NH4Br (Imm2) by r2SCAN+D3(BJ)-ATM -> average volume per atom 13 Å³/atom; vs expt.: NH4Br (P-43m): volume 10.67 Å³/atom (diffraction)
LuCuO2 (R-3m), +1% biaxial strain in the (10-10) plane by hybrid DFT (HSE06) -> average volume per atom 15 Å³/atom
Hg4ZnSe2Te3 (I-4m2) by hybrid DFT (HSE06) -> average volume per atom 32 Å³/atom
AgY4La (P4/mmm) by hybrid DFT (HSE06) -> average volume per atom 32 Å³/atom